DFT (PBEsol) gives Rb2TaNbO6 in Pm (on the lattice of K2TaNbO6) an average nearest-neighbor distance of 2.111 Å and an average distance from the Rb site to its 12 nearest neighbors of 2.825 Å.
B3LYP predicts that Hf2SSe3 in P3m1 (-1% biaxial strain in the (0001) plane) has a computed smallest valence-to-conduction band gap at the same k-point of 2.324 eV. Experimentally, unstrained Hf2SSe3 (alloy, P-3m1) has a band gap of 1.35 eV (300 K, optical absorption edge).
SevenNet-l3i5+D3(BJ) (machine-learned potential) gives MgCdZn3O5 in R3m ((10-10) in-plane biaxial strain of +1.5%) an average volume per atom of 13 Å³ per atom.
HSE06@PBE predicts that Li8SiGeO8 in Amm2 (+0.8% uniaxial deformation along [010]) has a computed E_g of 6.4 eV.
PW91 predicts that HfMoO5 in Pm (biaxially strained by +1.5% in the (001) plane, cell otherwise fixed) (remark: doubtful) has an electron effective mass m* of 1.24 m0.
rSCAN predicts that Ca2ZrTiO6 in Fm-3m has a computed smallest valence-to-conduction band gap at the same k-point of 2.944 eV.
DFT (PBE) gives AgLiTa2O6 in Cmmm a lattice constant a of 7.789 Å, a b of 7.829 Å, a c-axis length of 3.976 Å, a volumetric mass density of 7.845 g/cc, an average nearest-neighbor distance of 2.095 Å and a min. Ta–1NN distance of 1.988 Å.
PBE+D3(BJ) predicts that LaGaTe3 in P3m1 has a bulk modulus of 32 GPa.
DFT (PBE) predicts that Ir4GeSi3 in Pm (on the lattice of Pt4GeSi3) has a computed E_g of 0.0 eV.
DFT (PBEsol) gives ScGe2NbO8 in I-4 (-1% uniaxial deformation along [001]) (remark: doubtful) an electron effective mass m* of 2.02 m0.
DFT (PBE) gives Lu4AlNbO10 in Cc (+4.5% biaxial strain in the (001) plane, other dimensions held) a hole eff. mass (directional harmonic avg.) of 6.142 m0 and an average in-plane normal stress (+ tensile, − compressive) of 5.977 GPa.
DFT (PBEsol) predicts that GaBP2 in R3m has a VRH shear modulus G of 80.68 GPa, a Hill Young's modulus E_H of 194.9 GPa, a single-crystal elastic constant C11 of 212.2 GPa, a single-crystal elastic constant C12 of 51.37 GPa and a single-crystal elastic constant C13 of 49.96 GPa.